With PET-OMAD-S (machine-learned potential), we obtain for a sheet of TlBr (+1.6% biaxial strain in its plane) (remark: without LO-TO splitting) a highest optical phonon frequency at Γ of 111 cm⁻¹.
Calculations on AuTe2I in Pmma, orthorhombic ((001)-plane biaxial strain: +1.2%) with PET-OMat-S (machine-learned potential) yield a V/N of 33 Å3/atom. When unstrained AuTe2I (Pmma) is measured, the volume is 30.24 Å³/atom (diffraction).